Compound	Symmetry	Method	Result	expt.
HfNb3BeB3	Pmm2	r²SCAN	density 8.47 g/cm³; cohesive energy 6.67 eV/atom; states at Fermi level 0.40 per eV per atom	-
Rb2CoF5	P4/mmm	r²SCAN+U	density 3.61 g/cm³; energy above competing phases -13 meV/atom	-
CsSrSb	P4/nmm	r²SCAN	formation energy -1.00 eV per atom	-
P3O2I7	Pm	HSE06	calculated band gap 1.95 eV	-
TaNiIr	Imm2	r²SCAN	net magnetic moment 0.00 μB per atom	-
Li4Tl2BiSb	R-3m	PBE	calculated band gap 0.00 eV	-
KVO3	Pbcm	r²SCAN	volume 15.7 Å³ per atom	volume = 15.87 Å³/atom (diffraction)
raspite (PbWO4)	P21/c	DD-r²SCANH with spin-orbit coupling	calculated band gap 4.43 eV	optical gap = 3.75 eV (6 K, exciton band from reflectance with Kramers-Kronig analysis)
LiCo2VS4	Fmm2	r²SCAN	largest atomic moment 1.73 μB; magnetisation 0.00 T; lead of parallel spins over the best other order -12 meV per magnetic atom	-
MoReSi4	P4/mmm	r²SCAN	net magnetic moment 0.00 μB per atom	-
GdCr2B6	Immm	r²SCAN	shear modulus 191 GPa; Young's modulus 452 GPa	-
Na2(NH3)H2	Cm	r²SCAN+rVV10	density 1.14 g/cm³; energy above competing phases 60 meV/atom; cohesive energy 2.62 eV/atom	-
VIrPt2	Cmcm	r²SCAN	density 18.29 g/cm³; energy above competing phases 82 meV/atom; cohesive energy 6.24 eV/atom; states at Fermi level 0.92 per eV per atom	-
trirutile-type Li2TiF6	-	HSE06	calculated band gap 6.90 eV	-
Li3(TeO3)(OH)	P-3m1	r²SCAN+rVV10	volume 14.2 Å³ per atom	Li3(TeO3)(OH) (P21/m): volume = 11.85 Å³/atom (293 K, diffraction)
Rb2ReF6	Fm-3m	r²SCAN+rVV10	density 5.08 g/cm³; energy above competing phases 37 meV/atom; cohesive energy 4.44 eV/atom	-